Calculated properties

DFT-r2SCAN predicts that 3R-CuScO2 has a magnetic moment per atom of 0.3 Bohr magnetons per atom.
DFT-PBEsol gives Ga5P4Sb (space group #44) an atomic volume of 22 Å³/atom.
B3LYP+SOC gives MgB2Se4 (space group #87) a calculated energy gap of 2.6 eV.
DFT-r2SCAN gives KAgH2 (potassium silver hydride) (space group #12) a ΔH_f of -0.1 eV per atom.
r2SCAN+rVV10 gives Ti3S2Se3Te (space group #156) a near-Fermi-level density of states (DOS, window half-width ≈ 0.2 eV) of 0.280 states/eV per atom, a Voigt–Reuss–Hill shear modulus of 24.58 GPa, a Young's modulus (Voigt–Reuss–Hill average) of 60.23 GPa, an elastic tensor component C11 of 116.3 GPa, an elastic tensor component C12 of 27.49 GPa and an elastic tensor component C13 of 11.50 GPa.
PBEsol+D3 predicts that GaBAs2 (space group #156) (remark: doubtful: the gap is so narrow that the bands may be crossed or inverted) has a calculated energy gap of 0.1 eV.
optB86b-vdW predicts that Zr8AgAuIn2 (space group C2/m) (+2% biaxial strain in the (001) plane) has a near-Fermi-level density of states (DOS, window half-width ≈ 0.4 eV) of 1.009 states/eV per atom.
PBEsol+DMFT gives InNiF6 (space group R-3) a largest paramagnetic-state d-shell local moment at long times of 2.812 Bohr magnetons and a maximum equal-time d-shell moment of 2.841 Bohr magnetons.
DFT-PBEsol gives LaLuSe3 (lanthanum lutetium selenide) (space group #62) a lowest zone-centre optic mode frequency (negative when imaginary) of 28.36 cm^-1, a direction-averaged optical dielectric constant of 8.661 and a directionally averaged long-wavelength refractive index of 2.943.
MACE-MPA-0 (machine-learned potential) gives LaY2NO2 (space group P-3m1) a Voigt–Reuss–Hill shear modulus of 79.35 GPa, a Young's modulus (Voigt–Reuss–Hill average) of 199.5 GPa, an elastic tensor component C11 of 263.4 GPa, an elastic tensor component C12 of 93.02 GPa, an elastic tensor component C13 of 84.66 GPa and an elastic tensor component C33 of 194.2 GPa.
SevenNet-0 (machine-learned potential) predicts that SrCO3 (space group #160) (-1.5% axial strain in the [0001] direction) has an E_strain of 0.433 meV per atom and an axial stress under uniaxial loading (tensile positive) of -0.696 GPa.
PET-OMAD-S+D3(BJ) (machine-learned potential) gives Ag2InAlSe4 (space group I-4) a ΔH_f of -0.4 eV per atom.
DFT-r2SCAN predicts that LaIrH6 (space group R-3m) (+2.4% biaxial strain in the (11-20) plane, other dimensions held) has a calculated energy gap of 2.9 eV.
DFT-PBEsol predicts that Sr2CaSSe2 (space group #15) has an atomic volume of 27 Å³/atom.
DFT-r2SCAN predicts that Zr3Ir2NiZnAl2 (space group Amm2) (on the lattice of Ti3Ir2NiZnAl2) has an intrinsic resistivity at 300 K of 61 micro-ohm cm.
SevenNet-l3i5 (machine-learned potential) predicts that Lu2PtO2 (lutetium platinum oxide) (space group #139) has a Voigt–Reuss–Hill shear modulus of 29.98 GPa, a Young's modulus (Voigt–Reuss–Hill average) of 80.07 GPa, an elastic tensor component C11 of 152.7 GPa, an elastic tensor component C12 of 83.43 GPa, an elastic tensor component C13 of 43.43 GPa and an elastic tensor component C33 of 109.3 GPa.
DFT-PBEsol predicts that Mn5Ge (manganese germanide) (space group #65) (remark: doubtful; without LO-TO splitting) has a top zone-centre optical mode of 311 cm^-1.
DFT-HSE06 gives intermetallic LaY2Cu (space group #123) a near-Fermi-level density of states (DOS, window half-width ≈ 0.2 eV) of 0.948 states/eV per atom and a Fermi velocity averaged over the Fermi surface of 3.670 10⁵ m/s.
DFT-r2SCAN predicts that CuPt-type InAlP2 (+1% axial strain in the [0001] direction) has a mean lateral strain ε_lat of -0.211 %.
LDA+U gives HfVF6 (hafnium vanadium fluoride) (space group #225) (using the HfNbF6 cell parameters) a largest on-site spin moment of 2.645 Bohr magnetons.
DFT-PBEsol predicts that MgPtPd2 (space group P4/mmm) (+2% biaxial strain in the (001) plane) has a lowest zone-centre optic mode frequency (negative when imaginary) of 121.2 cm^-1.
MACE-MPA-0 (machine-learned potential) predicts that CsLaTe2O8 (space group #164) has an elastic tensor component C44 of 12.31 GPa, a ν (Hill average) of 0.229, a polycrystalline longitudinal elastic wave velocity v_l of 2.929 km s⁻¹, an aggregate shear-wave velocity V_S of 1.736 km s⁻¹ and an elastic Debye temperature θ_D of 197.4 K.
HISS predicts that In2NP (space group #26) has a calculated energy gap of 0.6 eV.
PBEsol0 gives Li3As (lithium arsenide) (space group #225) a calculated energy gap of 2.5 eV.
DFT (LDA) gives Zr2Rh2AsP (space group #115) an atomic volume of 17 Å³/atom.
DFT-PBEsol predicts that WV3N4 (tungsten vanadium nitride) (space group #156) (remark: doubtful) has a 300 K lattice-scattering resistivity in the basal plane of 91.71 micro-ohm cm and an average distance an electron travels between collisions at 300 K of 1.732 nm.
r2SCAN+D3(BJ)-ATM predicts that Ta3W2Cu (space group P4/mmm) has an atomic volume of 16 Å³/atom.
DFT-r2SCAN predicts that L12 Fe3Pt ((111) biaxial strain, ε = +3%) has an atomic volume of 13 Å³/atom. Measurements on unstrained Fe3Pt (Pm-3m) find a volume of 14.49 Å³/atom (diffraction).
MACE-MPA-0 (machine-learned potential) gives Sc2Co4BCSi2 (space group #38) a ΔH_f of -0.5 eV per atom.
DFT-HSE06 predicts that intermetallic Ti3Zn2Cd (space group #65) has a magnetic moment per atom of 0.5 Bohr magnetons per atom.
HISS gives intermetallic Y3Pt2Zn (space group #123) an atomic volume of 22 Å³/atom.
DFT-HSE06 gives ScLaSi2 (space group Amm2) a bulk modulus K of 83 GPa.